Simulation summary

orthorhombic Ag2O3 [Fdd2] by r2SCAN+D4+SOC → V/N 12 A^3/atom; vs experimental value: volume = 12.36 Å³/atom (diffraction)